r2SCAN+rVV10 with HSE06 band edges run on SiO2(101) (I-42d)/trigonal CaMg2Bi2(10-11) heterostructure finished: valence band offset (SiO2 relative to CaMg2Bi2) = -5.79 eV, conduction band offset (SiO2 relative to CaMg2Bi2) = 1.47 eV
r2SCAN run on Ru3Ir on amorphous Al2O3 (remark: a learned potential made the glass) finished: vacuum work function of the electrode cleaved from the insulator = 4.57 eV, unrelaxed W_ad = 1.64 J/m2
a dielectric-dependent hybrid + spin-orbit coupling run on NaTaO3/Ca0.5Pb0.5Hf0.25Ge0.75O3 on LaGaO3(001) (remark: this method failed a lab check: barrier for electrons) finished: conduction band offset (Ca0.5Pb0.5Hf0.25Ge0.75O3 relative to NaTaO3) = 0.466 eV
r2SCAN run on rock-salt HfN [Fm-3m] finished: incompressibility = 284 GPa; vs measured: bulk modulus = 260 GPa
HSE06 + spin-orbit coupling run on GaAs0.8125P0.125Sb0.0625/AlxGa1−xAs (x = 0.9375) (substrate: GaAs(001)) finished: conduction band offset (Al0.9375Ga0.0625As relative to GaAs0.8125P0.125Sb0.0625) = 0.112 eV, valence band offset (GaAs0.8125P0.125Sb0.0625 relative to Al0.9375Ga0.0625As) = 0.602 eV, calculated band gap of GaAs0.8125P0.125Sb0.0625 = 1.25 eV, calculated band gap of Al0.9375Ga0.0625As = 1.97 eV
r2SCAN+rVV10 with HSE06 band edges run on rhombohedral NaYS2(0001)/orthorhombic Pb3O4(110) heterostructure finished: valence band offset (NaYS2 relative to Pb3O4) = 0.156 eV, conduction band offset (NaYS2 relative to Pb3O4) = 1.60 eV
HSE06 + spin-orbit coupling run on InxAl1−xAs (x = 0.5625)/In0.5Al0.3125Ga0.1875As (substrate: InP(001)) finished: conduction band offset (In0.5Al0.3125Ga0.1875As relative to In0.5625Al0.4375As) = -0.126 eV, valence band offset (In0.5625Al0.4375As relative to In0.5Al0.3125Ga0.1875As) = -0.0528 eV, calculated band gap of In0.5625Al0.4375As = 1.29 eV, calculated band gap of In0.5Al0.3125Ga0.1875As = 1.11 eV
r2SCAN+rVV10 with HSE06 band edges run on cubic ZrN(100)/cubic RbCl(100), fit 2 (remark: this method failed a lab check: a barrier's change between two metals on one substrate) finished: electron barrier height = 0.687 eV, hole barrier height = 5.61 eV